Computed values

formula & symmetry & theory & remark & result & measured \\
\hline
SbScSe$_2$Te & R3m, rhombohedral & PET-OMAD-S+D3(BJ) (machine-learned potential) & - & elastic modulus C$_{44}$ 46.52 GPa; polycrystalline Poisson's ratio ν (Hill average) 0.243 & - \\
ordered AlP$_{0.5}$As$_{0.5}$ & R3m, rhombohedral & PET-OMAD-S (machine-learned potential) & - & elastic modulus C$_{44}$ 33.56 GPa & - \\
CrVBi$_2$ & P$\bar{3}$m1, trigonal & PET-OMat-S (machine-learned potential) & - & elastic modulus C$_{44}$ 61.83 GPa; polycrystalline Poisson's ratio ν (Hill average) 0.311; isotropic aggregate V$_P$ 3.471 km s⁻¹; transverse elastic wave velocity in the polycrystal 1.819 km s⁻¹; Debye temperature from elastic constants 212.8 K & - \\
InAlO3 & P63/mmc & MACE-MPA-0 (machine-learned potential) & - & elastic modulus C$_{44}$ 115.3 GPa; polycrystalline Poisson's ratio ν (Hill average) 0.290; isotropic aggregate V$_P$ 7.257 km s⁻¹; transverse elastic wave velocity in the polycrystal 3.949 km s⁻¹; Debye temperature from elastic constants 585.7 K & - \\
MoSeTe & P$\bar{6}$m2, hexagonal & SevenNet-0+D3(BJ) (machine-learned potential) & - & elastic modulus C$_{44}$ 8.13 GPa & - \\
In3GaAs2Bi2 & R3m & PET-OMAD-S (machine-learned potential) & - & elastic modulus C$_{44}$ 16.51 GPa & - \\
Li$_2$NbAsO$_6$ & R$\bar{3}$, rhombohedral & SevenNet-l3i5 (machine-learned potential) & - & elastic modulus C$_{44}$ 118.0 GPa; polycrystalline Poisson's ratio ν (Hill average) 0.236; isotropic aggregate V$_P$ 8.132 km s⁻¹; transverse elastic wave velocity in the polycrystal 4.783 km s⁻¹; Debye temperature from elastic constants 732.4 K & - \\
NbMoN2 & P-6m2 & MACE-MPA-0 (machine-learned potential) & - & elastic modulus C$_{44}$ 154.9 GPa; polycrystalline Poisson's ratio ν (Hill average) 0.320; isotropic aggregate V$_P$ 7.847 km s⁻¹; transverse elastic wave velocity in the polycrystal 4.040 km s⁻¹; Debye temperature from elastic constants 613.8 K & - \\
Pb$_3$Si & P$\bar{4}$m2, tetragonal & SevenNet-0 (machine-learned potential) & doubtful: it relaxed to a cell whose proportions differ from the given one's by over 8% & elastic modulus C$_{44}$ 3.38 GPa; polycrystalline Poisson's ratio ν (Hill average) 0.435; isotropic aggregate V$_P$ 2.144 km s⁻¹; transverse elastic wave velocity in the polycrystal 0.729 km s⁻¹; Debye temperature from elastic constants 73.81 K & - \\
ScTiCN & R3m & PET-MAD-S 1.6 (machine-learned potential) & - & elastic modulus C$_{44}$ 171.6 GPa & - \\
NbZrSi$_2$O$_8$ & I$\bar{4}$m2, tetragonal & SevenNet-0 (machine-learned potential) & - & elastic modulus C$_{44}$ 76.02 GPa & - \\
K & Im-3m & r2SCAN+D4 & - & elastic modulus C$_{44}$ 2.71 GPa; polycrystalline Poisson's ratio ν (Hill average) 0.339 & C44 = 1.88 GPa (single crystal), Poisson's ratio = 0.35 (bcc, 298 K, annealed) \\
Ga$_2$Al$_3$NAs$_4$ & I$\bar{4}$m2, tetragonal & PET-OMat-S (machine-learned potential) & - & elastic modulus C$_{44}$ 55.99 GPa & - \\
Hg$_2$ZnTe$_3$ & P3m1, trigonal & AM05 & doubtful: the k-mesh, or the interpolation on it, may be too coarse & elastic modulus C$_{44}$ 13.18 GPa; polycrystalline Poisson's ratio ν (Hill average) 0.345; isotropic aggregate V$_P$ 2.889 km s⁻¹; transverse elastic wave velocity in the polycrystal 1.405 km s⁻¹; Debye temperature from elastic constants 145.3 K & - \\
NbCo2Ti & P4/mmm & PET-OMat-S (machine-learned potential) & - & elastic modulus C$_{44}$ 70.02 GPa; polycrystalline Poisson's ratio ν (Hill average) 0.346; isotropic aggregate V$_P$ 5.777 km s⁻¹; transverse elastic wave velocity in the polycrystal 2.805 km s⁻¹; Debye temperature from elastic constants 393.1 K & - \\
SrCaZr$_2$O$_6$ & P4mm, tetragonal & rigid-ion Morse (force field) & doubtful & elastic modulus C$_{44}$ 65.51 GPa; polycrystalline Poisson's ratio ν (Hill average) 0.272; isotropic aggregate V$_P$ 8.148 km s⁻¹; transverse elastic wave velocity in the polycrystal 4.558 km s⁻¹; Debye temperature from elastic constants 623.8 K & - \\
hexagonal diamond silicon & P6$_3$/mmc, hexagonal & Tersoff (force field) & - & elastic modulus C$_{44}$ 45.39 GPa; polycrystalline Poisson's ratio ν (Hill average) 0.274; Vickers hardness predicted by an empirical model 7.847 GPa; isotropic aggregate V$_P$ 8.473 km s⁻¹; transverse elastic wave velocity in the polycrystal 4.725 km s⁻¹; Debye temperature from elastic constants 576.7 K & Si (Fd-3m): Vickers hardness = 11.7 GPa (175 g load), transverse speed of sound = 5.4 km/s, Debye temperature = 647 K; Si (cubic, Fd-3m): Poisson's ratio = 0.28; Si (diamond structure, Fd-3m): longitudinal speed of sound = 8433 m/s \\
MgCoO2 & R-3m & MACE-MPA-0 (machine-learned potential) & - & elastic modulus C$_{44}$ 66.42 GPa; polycrystalline Poisson's ratio ν (Hill average) 0.289; isotropic aggregate V$_P$ 7.273 km s⁻¹; transverse elastic wave velocity in the polycrystal 3.964 km s⁻¹; Debye temperature from elastic constants 612.9 K & - \\
PbGe$_{15}$ & P3m1, trigonal & PET-OMat-S (machine-learned potential) & - & elastic modulus C$_{44}$ 29.36 GPa; polycrystalline Poisson's ratio ν (Hill average) 0.231; isotropic aggregate V$_P$ 4.208 km s⁻¹; transverse elastic wave velocity in the polycrystal 2.488 km s⁻¹; Debye temperature from elastic constants 280.3 K & - \\
Sc$_6$ZnInC$_2$ & P4/mmm, tetragonal & MACE-MPA-0 (machine-learned potential) & - & elastic modulus C$_{44}$ 72.96 GPa & - \\
copper (Cu) & Fm$\bar{3}$m, cubic & PBE & - & elastic modulus C$_{44}$ 78.29 GPa; polycrystalline Poisson's ratio ν (Hill average) 0.340; isotropic aggregate V$_P$ 4.867 km s⁻¹; transverse elastic wave velocity in the polycrystal 2.395 km s⁻¹; Debye temperature from elastic constants 349.5 K & C44 = 75.6 GPa (single crystal, 300 K, ultrasonic pulse-echo), Poisson's ratio = 0.34 (isotropic), longitudinal speed of sound = 4760 m/s (298 K, annealed), transverse speed of sound = 2260 m/s (mean value), Debye temperature = 343 K (compiled low-temperature limit) \\
half-Heusler MgCuSn & - & r2SCAN & - & elastic modulus C$_{44}$ 42.09 GPa; polycrystalline Poisson's ratio ν (Hill average) 0.264; isotropic aggregate V$_P$ 4.681 km s⁻¹; transverse elastic wave velocity in the polycrystal 2.650 km s⁻¹; Debye temperature from elastic constants 324.8 K & - \\
V4In2BO & P-3m1 & PET-OMat-S (machine-learned potential) & doubtful: it relaxed to a cell whose proportions differ from the given one's by over 8% & elastic modulus C$_{44}$ 54.56 GPa & - \\
Cd$_2$AsI & R3m, rhombohedral & PBE+D3(BJ) & doubtful & elastic modulus C$_{44}$ 2.66 GPa; polycrystalline Poisson's ratio ν (Hill average) 0.390; isotropic aggregate V$_P$ 2.566 km s⁻¹; transverse elastic wave velocity in the polycrystal 1.090 km s⁻¹; Debye temperature from elastic constants 114.4 K & - \\
AgZn$_2$InSe$_4$ & I$\bar{4}$2m, tetragonal & PET-OMAD-S (machine-learned potential) & - & elastic modulus C$_{44}$ 29.27 GPa; polycrystalline Poisson's ratio ν (Hill average) 0.335; isotropic aggregate V$_P$ 3.911 km s⁻¹; transverse elastic wave velocity in the polycrystal 1.946 km s⁻¹; Debye temperature from elastic constants 223.2 K & - \\
Li$_2$IrOsO$_6$ & R3, rhombohedral & PET-OMat-S (machine-learned potential) & - & elastic modulus C$_{44}$ 94.93 GPa & - \\
WRuCo$_6$ & P$\bar{6}$m2, hexagonal & MACE-MPA-0 (machine-learned potential) & - & elastic modulus C$_{44}$ 108.3 GPa & - \\
CaFeCoBi2 & I-4m2 & PET-OMat-S (machine-learned potential) & - & elastic modulus C$_{44}$ 20.32 GPa & - \\
In$_2$GaAsSb$_2$ & P3m1, trigonal & PET-OMat-S (machine-learned potential) & - & elastic modulus C$_{44}$ 19.43 GPa; polycrystalline Poisson's ratio ν (Hill average) 0.278; Vickers hardness predicted by an empirical model 3.214 GPa; isotropic aggregate V$_P$ 3.606 km s⁻¹; transverse elastic wave velocity in the polycrystal 1.998 km s⁻¹; Debye temperature from elastic constants 208.6 K & - \\
Zr$_8$Al$_4$CN$_3$ & P$\bar{3}$m1, trigonal & PET-OMat-S (machine-learned potential) & - & elastic modulus C$_{44}$ 90.26 GPa; polycrystalline Poisson's ratio ν (Hill average) 0.230; isotropic aggregate V$_P$ 6.525 km s⁻¹; transverse elastic wave velocity in the polycrystal 3.865 km s⁻¹; Debye temperature from elastic constants 497.9 K & - \\
Sn2SSe & R-3m & MACE-MPA-0 (machine-learned potential) & - & elastic modulus C$_{44}$ 33.00 GPa; polycrystalline Poisson's ratio ν (Hill average) 0.330; isotropic aggregate V$_P$ 3.765 km s⁻¹; transverse elastic wave velocity in the polycrystal 1.897 km s⁻¹; Debye temperature from elastic constants 212.5 K & - \\
SnMoS4 & P-6m2 & vdW-DF-C09 & - & elastic modulus C$_{44}$ 9.03 GPa & - \\